Computed values

Calculations on MoGe (space group #221) with PBEsol yield a formation energy per atom of 0.1 eV atom⁻¹.

Calculations on Pt₂NiGa (space group #123) ([001]–[100] shear strain: +4.5%) with SCAN+rVV10 yield a net magnetic moment μ of 0.2 Bohr magnetons per atom.

Calculations on Zr₆ScGa₂N₃ (space group #12) with PBEsol yield a formation energy per atom of -1.1 eV atom⁻¹.

Calculations on In₃Li (space group #221) with LDA (remark: doubtful: the k-mesh, or the interpolation on it, may be too coarse) yield a DOS near E_F (about ±0.2 eV) of 0.428 states/eV per atom and a mean Fermi velocity ⟨v_F⟩ of 10.88 10⁵ m/s.

Calculations on monoclinic Cu2GeS3 (space group Cc) (-0.75% biaxial strain in the (001) plane) with r2SCAN yield a longest Ge–neighbour distance in the first coordination sphere of 2.355 Å and a lattice strain perpendicular to the (001) planes of 0.516 %.

With r2SCAN, we obtain for YAuTe₂ (space group #166) a formation energy per atom of -1.0 eV atom⁻¹.

With HSE06, we obtain for Ca3AlO (space group Pm-3m) (-0.5% uniaxial strain along [110]) (remark: doubtful: the k-mesh, or the interpolation on it, may be too coarse) a strain energy E_s of 0.193 meV atom⁻¹ and a stress along the uniaxial loading direction (positive for tension) of -0.548 GPa.

With SevenNet-l3i5 (machine-learned potential), we obtain for Al₂In₂AsBi₃ (space group #25) a B_0 of 38 GPa.

With LDA, we obtain for CaGe₄O₉ (space group #5) an atomic volume of 12 Å^3/atom.

Measurements on unstrained SnO2 (P42/mnm) find a band gap of 3.6 eV (300 K, optical). Calculations on rutile SnO2 (space group P42/mnm) (+2.4% uniaxial strain along [100]) with PBEsol+SOC yield a calculated energy gap of 1.0 eV.

With HISS+SOC, we obtain for ordered CuS₀.₂₅Se₀.₂₅Te₀.₅ (space group #156) a calculated energy gap of 0.0 eV.

Calculations on Ca2Pd4SiGeSb2 (space group Amm2) (on the lattice of Ca2Pd4SiGeAs2) with BEEF-vdW yield a DOS near E_F (about ±0.2 eV) of 0.412 states/eV per atom.